Calculated properties

| formula | symmetry | system | experiment | theory | remark | result |
|---|---|---|---|---|---|---|
| bcc molybdenum | - | (110) facet, 11.0 Å film | bulk Mo (Im-3m): band gap = 0 eV (a metal, no gap) | PBEsol | - | computed electronic band gap 0.00 eV |
| hafnium niobium tungsten nitride Hf2Nb3WN6 | #156 | vanadium dopant on a W site, 1 in 4 | - | PBE | doubtful: the average over energy may be far from the value at the Fermi level itself, and can even change the other way | average DOS within approximately ±0.4 eV of the Fermi level 0.332 states/eV per atom |
| copper(I) chloride (CuCl) | - | (110)-oriented film, about 9 Å thick, with Br for the outermost Cl | - | HSE06 | - | computed electronic band gap 2.56 eV |
| Ag-Au-Pd-Sn compound AgAuPdSn | #31 | (100) facet, 9.4 Å film | - | PBEsol | - | computed electronic band gap 0.00 eV |
| ordered Si0.875Ge0.125 | #215 | - | - | AM05 | - | computed electronic band gap 0.31 eV |
| BiSbSeTe2 | #6 | - | - | MACE-MPA-0+D3(BJ) (machine-learned potential) | - | B0 34 GPa |
| lithium niobium bismuth oxide Li2NbBiO6 | #148 | (11-20) facet, 7.8 Å film | - | PBE | doubtful: it includes the strain energy of another functional's geometry | surface energy per unit area 0.92 J/m² |
| In3NPAs | #156 | Si_As center, 1 in 9 | - | PBEsol | - | average DOS within approximately ±0.4 eV of the Fermi level 0.122 states/eV per atom |
| ordered In0.75Al0.25N | #6 | Ar_i^{0} center, 32-atom cell, from the pure elements | - | SevenNet-0+D3(BJ) (machine-learned potential) | - | formation energy E_f 2.64 eV |
| ordered Ge0.5Si2.5N4 | #82 | - | - | HSE06@PBE | - | computed widest band gap in the vicinity of the Fermi level 5.157 eV; computed HOMO-LUMO energy gap ΔEHL 5.157 eV |
| magnesium zinc oxide MgZn2O3 | #146 | - | - | PBE+D3(BJ) | doubtful: it includes the strain energy of another functional's geometry | formation energy per atom -1.81 eV/atom |
| Al5P3As2 | Imm2 | (100) surface, 7.9 Å film | - | LDA | - | ionization potential (IP) 5.67 eV |
| iron nickel phosphide Fe3NiP2 | #31 | (100) facet, 7.0 Å film | - | PBEsol | - | surface energy per unit area 2.41 J/m² |
| neodymium cobalt germanide NdCo2Ge2 | #139 | - | - | PET-OMat-S (machine-learned potential) | not the ground state | average volume per atom 16.7 Å3/atom |
| BiSbTe3 | #10 | free-standing 2D crystal, 1 layer | - | PBE+D3 | - | E_vac − E_CBM 4.25 eV |
| niobium tungsten vanadium oxide Nb2WVO8 | #35 | (010) facet, 6.8 Å film | - | r2SCAN | not the ground state | degree of spin polarisation around EF -91.69 %; largest local spin magnetic moment μ_spin 1.728 μ_B |
| SnSiS2Se2 | #6 | - | - | PBE+D3(BJ) | - | formation energy per atom -0.44 eV/atom |
| cubic Laves phase ZrMo2 | - | - | - | PBE | - | average DOS within approximately ±0.4 eV of the Fermi level 0.614 states/eV per atom |
| Zr10Al6O | P-31m | neutral Al vacancy, 34-atom cell, from the pure elements | - | PBEsol | doubtful: it includes the strain energy of another functional's geometry | formation energy E_f 2.37 eV |
| Co-Cu-Al compound CoCuAl2 | #123 | (110) facet, 12.2 Å film | - | PBE | - | average DOS within approximately ±0.2 eV of the Fermi level 0.458 states/eV per atom; degree of spin polarisation around EF -9.27 %; largest local spin magnetic moment μ_spin 0.554 μ_B |
| ZrCuSi2 | P4/nmm | Ta substituting for Zr, 12.5% Ta | - | r2SCAN | - | cell length a 3.672 Å; c lattice constant 9.044 Å; average distance from the dopant site to its 12 nearest neighbors 2.826 Å; relative change in volume per atom -1.502 % |
| strontium palladium arsenide SrPd2As2 | #139 | (100) facet, 8.7 Å film | - | r2SCAN | - | mean nearest-neighbour distance 2.612 Å; film thickness measured between the outermost atomic centers 7.009 Å; shortest interatomic distance 2.468 Å |
| LaSiGeNbO8 | #119 | - | - | PBEsol | - | formation energy per atom -2.50 eV/atom |
| Ca2Mg2OF6 | #59 | - | - | SevenNet-0 (machine-learned potential) | - | formation energy per atom -3.47 eV/atom |